Simulation summary

1. iron(III) oxide-hydroxide (Pmn21): r2SCAN+U V/N 8.3 A^3/atom; vs observed: FeO(OH) (Cmc21): volume = 9.32 Å³/atom (diffraction)
2. Mn2Ni3Si (P63/mmc): r²SCAN V/N 11.9 A^3/atom
3. Sr4MnO5 (Pmmm): r²SCAN V/N 15.7 A^3/atom
4. TaCo3 (R-3m): PBE V/N 12.0 A^3/atom; vs observed: volume = 12.21 Å³/atom (diffraction)
5. AlReO4 (P2/c): r²SCAN V/N 9.5 A^3/atom
6. NH4Br3 (Cm): r2SCAN+rVV10 V/N 17.3 A^3/atom
7. La2Mn2Si2N (C2/m): r²SCAN V/N 18.8 A^3/atom
8. lutetium tritelluride (Cmcm): rev-vdW-DF2 V/N 29.2 A^3/atom
9. Li2MgCdAs2 (P-4m2): r²SCAN V/N 20.0 A^3/atom
10. K2LiLuSb2 (P-4m2): r²SCAN V/N 33.2 A^3/atom
11. CsLuInF7 (Amm2): HSE06 V/N 16.6 A^3/atom
12. orthorhombic CaVO3 (Pnma): r2SCAN+U V/N 10.8 A^3/atom
13. CeTi2O6 (C2/m): PBE V/N 12.7 A^3/atom; vs observed: CeTi2O6 (C2/c): volume = 12.28 Å³/atom (diffraction)
14. Cs3SrTlSn3 (C2/m): r²SCAN V/N 47.1 A^3/atom
15. Hf3Te2S2Br4 (P2/m): r2SCAN+rVV10 V/N 28.9 A^3/atom
16. La3SbSe3 (R3c): HSEsol V/N 27.2 A^3/atom
17. spinel cadmium dichromium tetraoxide: r2SCAN+rVV10 V/N 11.3 A^3/atom; vs observed: volume = 11.34 Å³/atom (diffraction)
18. NaLi2NbO4 (Pnma): HSE06 V/N 12.7 A^3/atom
19. FeCoP (P-62m): r²SCAN V/N 10.8 A^3/atom
20. Ga2HfS4 (P3m1): r2SCAN+rVV10 V/N 22.1 A^3/atom
21. Cu2Al2Si (P-3m1): r²SCAN V/N 14.4 A^3/atom
22. BaInSn (Imm2): r²SCAN V/N 34.8 A^3/atom
23. K2NaSb (P63/mmc): r2SCAN+rVV10 V/N 36.8 A^3/atom
24. LiNi2SbO6 (R3): r²SCAN V/N 9.9 A^3/atom
25. BPH3F5 (Cm): r2SCAN+D4 V/N 10.7 A^3/atom
26. Zn3MnS4 (Pmc21): r²SCAN V/N 20.0 A^3/atom
27. Li2MnN2 (I-4): r2SCAN+rVV10 V/N 10.0 A^3/atom
28. SrGeOS2 (P212121): r²SCAN V/N 23.2 A^3/atom
29. caesium tin iodide (Pnma): r2SCAN+rVV10 V/N 45.5 A^3/atom; vs observed: volume = 43.59 Å³/atom (300 K, diffraction)
30. Ca3Al2Si2 (Immm): r²SCAN V/N 24.5 A^3/atom; vs observed: volume = 23.85 Å³/atom (diffraction)
31. Zr5Sn2Si (I4/mcm): r²SCAN V/N 21.2 A^3/atom
32. BaUTiO6 (P21/c): r2SCAN+U V/N 15.5 A^3/atom; vs observed: volume = 15.32 Å³/atom (diffraction)